{"compound": "indium gallium arsenide (InGaAs2)", "space_group": "Pmm2", "method": "PET-MAD-S 1.6 (machine-learned potential)", "volume per atom [A^3/atom]": 21.0}
{"compound": "defect chalcopyrite Ga2MnSe4", "lab value": "volume = 24.76 Å³/atom (diffraction)", "method": "GGA-PBEsol", "volume per atom [A^3/atom]": 24.1}
{"compound": "Zn4SeSPo2", "space_group": "I-4", "method": "HSEsol", "volume per atom [A^3/atom]": 25.3}
{"compound": "Mo2SrSiGeC", "space_group": "P4mm", "method": "r²SCAN", "volume per atom [A^3/atom]": 16.9}
{"compound": "VAu intermetallic", "space_group": "P4/nmm", "method": "GGA-PBEsol", "volume per atom [A^3/atom]": 15.0}
{"compound": "calcium lanthanum palladium arsenide (CaLaPd2As2)", "space_group": "P-3m1", "method": "GGA-PBEsol", "volume per atom [A^3/atom]": 21.2}
{"compound": "Al3GaP3Sb", "space_group": "Cm", "system": "-3% uniaxial strain along [010]", "method": "HISS", "volume per atom [A^3/atom]": 21.8}
{"compound": "V4CrFe intermetallic", "space_group": "P4/mmm", "system": "+1% biaxial strain in the (001) plane", "method": "PET-OMAD-S (machine-learned potential)", "volume per atom [A^3/atom]": 12.2}